Computed values

orthorhombic GeSi₃O₈ (Immm)
functional: r²SCAN0
calculated band gap: 7.26 eV

Mg2SSe (P4/mmm)
functional: GGA-PBE
remark: without LO-TO splitting
highest Γ-point phonon frequency: 269 1/cm

PbCl₂, atomically thin sheet
functional: GGA-PBE
mean in-plane stiffness (2D Young's modulus): 16.23 N/m

orthorhombic MgZnGeO₄ (I2₁2₁2₁), uniaxial [010] strain of +2.4%, laterally clamped
functional: GGA-PBE
mean NN distance: 1.849 Å
shortest Mg–X distance (X in the first shell): 1.997 Å
largest Mg–ligand distance in the first coordination shell: 2.003 Å

orthorhombic TaHf₂NbC₄ (Pmmm)
functional: PET-OMat-S (machine-learned potential)
volume per atom: 12.7 A^3/atom

Ti (P6/mmm)
functional: GFN1-xTB (tight binding)
bulk modulus K: 145 GPa
measured: bulk modulus = 111 GPa (polycrystal, resonant ultrasound)

rhombohedral AgAsSe₂ (R3̄m), pressure: 1.5 GPa
functional: r²SCAN
length of lattice vector a: 3.870 Å
length of lattice vector c: 19.43 Å
crystallographic density Dx: 6.734 g/cm3
mean NN distance: 2.737 Å
shortest As–X distance (X in the first shell): 2.714 Å
largest As–ligand distance in the first coordination shell: 2.714 Å
measured: AgAsSe2 (R-3m) at ambient pressure: a = 3.915, c = 20.376 Å (diffraction)

trigonal Al₃AsBi₂ (P3m1)
functional: PBEsol+D3(BJ)
volume per atom: 27.8 A^3/atom

Pd2CuAl (P-6m2), at 4 GPa
functional: WC
density of electronic states g(E) within roughly 0.2 eV on either side of the Fermi level: 0.497 states/eV per atom

YTi4Cu3O12 (Im-3), +0.8% uniaxial strain along [111]
functional: CHGNet 0.3.0 (machine-learned potential)
volume per atom: 10.5 A^3/atom

trigonal Ta₂N (P3̄1m), -1.2% [0001] uniaxial strain
functional: GGA-PBE
volume per atom: 13.4 A^3/atom

2H-LiNbS₂, uniaxial [112̄0] strain of -3.6%, laterally clamped
functional: HSE
calculated band gap: 1.20 eV

tetragonal CaRu₂PAs (I4mm)
functional: MACE-MPA-0 (machine-learned potential)
bulk modulus K: 95 GPa

cubic SnZrO₃ (Pm3̄m)
functional: GGA-PBE
directionally averaged hole effective mass (harmonic mean): 0.391 m₀
arithmetic mean of the Voigt and Reuss shear moduli: 75.08 GPa
E_VRH: 194.2 GPa
elastic stiffness coefficient c11: 295.3 GPa
elastic stiffness coefficient c12: 87.27 GPa

monoclinic NbTi₅C₂N₂ (C2), +1% isotropic strain within the (001) plane
functional: GGA-PBEsol
density of electronic states g(E) within roughly 0.2 eV on either side of the Fermi level: 0.613 states/eV per atom
elastic strain energy: 3.206 meV per atom
mean biaxial stress (tension positive): 4.521 GPa

trigonal In₆P₅As (P3m1)
functional: r²SCAN
conduction-band effective mass: 0.07 m₀